Simulation summary

Formula, Space group, System, experimental value, Functional, Remark, Result
rhombohedral BaIr2Cd, "R-3m, no. 166", -, -, HSE, -, computed E_gap 0.00 eV
RhAsSe, Pca21, -, -, DFT-LDA, doubtful: it includes the strain energy of another functional's geometry, E_form -0.63 eV/atom
tetragonal MgCdS2, "I41/amd, no. 141", -, -, GGA-PBEsol, -, mean atomic volume 18.7 Å3/atom
Ga2AlN3, I-4m2, -2.25% biaxial strain in the (110) plane, -, DFT-LDA, -, E(ε) − E(0) 10.29 meV per atom; direction-averaged in-plane stress σ_ip (positive for tension) -6.649 GPa
tetragonal Pb4SeTe3, "P4/mmm, no. 123", -, -, N12-SX, -, computed min. direct gap 0.858 eV
LiRuF6, P312, +2% biaxial strain in the (11-20) plane, -, BLYP, -, largest atomic spin magnetic moment 2.058 μB
tetragonal Ti4RuCu, "P4/mmm, no. 123", -, -, r²SCAN, -, E_form -0.33 eV/atom
Ti2Mo2C3, C2/m, -, -, r²SCAN, -, mean atomic volume 11.3 Å3/atom
L21 TiFe2Sn, -, -, -, GGA-PBEsol, -, E_form -0.35 eV/atom
hexagonal La2AuZnSi2, "P-6m2, no. 187", -, -, r²SCAN, -, basal-plane ρ_e-ph at room temperature 78.50 uOhm cm; e-ph resistivity at room temperature (I ∥ c) 662.7 uOhm cm; dimensionless electron–phonon coupling λ_el-ph 0.790; electron mean free path (EMFP) at room temperature 1.965 nm
MgAl2SeSTe2, P1, -, -, HSE, -, computed min. direct gap 2.764 eV
rhombohedral LaPd2Ga, "R-3m, no. 166", -, -, rSCAN, -, mean atomic volume 20.7 Å3/atom
tetragonal PtS, -, -2.4% biaxial strain in the (110) plane, unstrained PtS (P42/mmc): optical gap = 0.8 eV (298 K), HSE, -, computed min. direct gap 1.954 eV; E(ε) − E(0) 10.93 meV per atom; direction-averaged in-plane stress σ_ip (positive for tension) -3.889 GPa
scheelite-type SrMoO4, "I41/a, no. 88", +3% biaxial strain in the (100) plane, unstrained SrMoO4 (I41/a): highest zone-centre phonon = 888 cm⁻¹ (spontaneous Raman), r²SCAN, without LO-TO splitting, top zone-centre optical mode 898 cm-1
orthorhombic BaZn2O3, "Immm, no. 71", -, -, GGA-PBEsol, -, hole effective mass (harmonic mean over directions) 0.902 m0; G_VRH 54.30 GPa; E_Hill 142.5 GPa; VRH Poisson's ratio 0.312; longitudinal sound speed in the polycrystalline material 5.449 km/s
rhombohedral HgGa2Se2, "R-3m, no. 166", -, -, PET-OMAD-S (machine-learned potential), doubtful: it relaxed to a cell whose proportions differ from the given one's by over 8%, G_VRH 10.89 GPa; E_Hill 27.56 GPa; C11 63.70 GPa; C12 17.97 GPa; C13 6.15 GPa; C33 20.05 GPa
orthorhombic La3Zn2, "Immm, no. 71", -, -, SG4, -, E_form -0.16 eV/atom
rhombohedral Ru2Pt3, "R-3m, no. 166", "+2.4% biaxial strain in the (0001) plane, other dimensions held", -, r²SCAN, -, electronic DOS in a window of about ±0.2 eV centered on the Fermi energy 1.112 states/eV per atom; E(ε) − E(0) 35.41 meV per atom; direction-averaged in-plane stress σ_ip (positive for tension) 14.91 GPa
tetragonal SrCdO2, "P4/mmm, no. 123", -, -, GGA-PBEsol, -, E_form -1.90 eV/atom
monoclinic Rb2Ra2S2O, "Cm, no. 8", -, -, r²SCANh, -, computed E_gap 2.10 eV
Li3AuSe2, R-3c, -, -, HSE, -, computed E_gap 3.15 eV
Cu3AsS4, P-43m, -2% uniaxial strain along [110], unstrained Cu3AsS4 (Pmn21): volume = 18.27 Å³/atom (diffraction), HSE, -, mean atomic volume 18.3 Å3/atom
tetragonal LiCo2GaS4, "I-42m, no. 121", -, -, r²SCAN, -, softest optical mode frequency at q = 0 (negative if unstable) 123.3 cm-1
Ba4SbTe2Cl, I4/mmm, -, -, mBEEF, doubtful, effective mass of electrons 0.43 m0